Simulation summary

formula & symmetry & case & lab value & functional & result \\
\hline
rock-salt calcium monotelluride & Fm-3m & ε_biax = -3% in the (111) plane & unstrained CaTe (Fm-3m): optical gap 4.1 eV & HSE06 & theoretical energy gap 1.96 eV \\
cubic Ag1 Rh3 & Pm-3m & - & - & LDA & mixing enthalpy (reference states: Rh and Ag, both in space group Fm-3m) 292.3 meV atom⁻¹ \\